Simulation summary

Formula; Space group; Functional; Remark; Total magnetic moment per atom [Bohr magnetons per atom]; experiment
bcc Ta; -; MS2; -; 0.0; -
trigonal CoBr2; No. 164; r2SCAN+U+rVV10; in its own antiferromagnetic order; 0.0; -
monoclinic LiCrGe2O6; No. 14; LDA; in its own antiferromagnetic order; 0.0; -
fcc Ir; Fm-3m; PBE; -; 0.0; -
green phase BaYb2CuO5; -; r2SCAN+rVV10; in its own antiferromagnetic order; 0.0; -
D03 Fe3Ga; -; revPBE+D3; -; 1.5; -
α′-NaV2O5; -; HSE06+D3; in its own antiferromagnetic order; 0.0; -
red bronze KMo3O9; C2/m; PBE+U; in its own antiferromagnetic order; 0.0; -
orthorhombic CsGdHgSe3; No. 63; revPBE+D3; in its own antiferromagnetic order; 0.0; -
rutile FeF2; No. 136; vdW-DF2; in its own antiferromagnetic order; 0.0; "FeF2 (amorphous): saturation moment per atom = 1.3 μB (film, approximate; saturated at high field, below 21 K, magnetization)"
Gd2O3; Ia-3; HSE06; -; 0.0; -
cubic RbOs2O6; No. 227; LAK; in its own antiferromagnetic order; 0.0; -
Heusler Rh2MnSn; -; SCAN; -; 1.3; saturation moment per atom = 0.775 μB (L21, spontaneous magnetisation at 4.2 or 5 K)
rhombohedral Sr3Cr2O8; No. 166; B3LYP; -; 0.2; Sr3Cr2O8 (monoclinic, orbitally ordered, C2/c): saturation moment per atom = 0.1515 μB (single crystal, in a saturating field, 1.5 K, pulsed high-field magnetisation)
Bi2MnTe4; R-3m; rev-vdW-DF2; in its own antiferromagnetic order; 0.0; -
Cr7C3; Pnma; r2SCAN+D4; in its own antiferromagnetic order; 0.0; -
cubic CsOs2O6; No. 227; vdW-DF2; -; 0.0; -
GdC2; I4/mmm; vdW-DF3-opt2; in its own antiferromagnetic order; 0.0; -
calcite-type VBO3; -; MS2; -; 0.4; saturation moment per atom = 0.362 μB (single crystal, static magnetisation)
monoclinic MnWO4; No. 13; LDA; in its own antiferromagnetic order; 0.0; -
MnP-type CoP; -; HSE06; -; 0.2; -
cubic ZnCr2O4; No. 227; PBE+U; in its own antiferromagnetic order; 0.0; -
hexagonal Ti5Ge3; No. 193; BEEF-vdW; -; 0.0; -
Th3Si2; P4/mbm; r2SCAN+D4; -; 0.0; -
cubic Eu3S4; No. 220; vdW-DF3-opt2; -; 2.7; -
hexagonal Pt2B; No. 194; optB86b-vdW; -; 0.0; -
trigonal MnBr2; No. 164; BLYP; "it relaxed far from the starting structure; in its own antiferromagnetic order"; 0.0; -
hcp Er; -; LAK; 4f moments left out; 0.7; saturation moment per atom = 9.1 μB
orthorhombic Mn3B4; No. 71; r2SCAN+D4; -; 1.0; -
Heusler Ni2ZrAl; -; PBE+D3; -; 0.0; -
helvine (Be3Mn4Si3O12S); -; PBE+D3; "D3 may have made this false; in its own antiferromagnetic order"; 0.0; -
Y-123 (Ba2YCu3O7); -; vdW-DF3-opt2; -; 0.0; -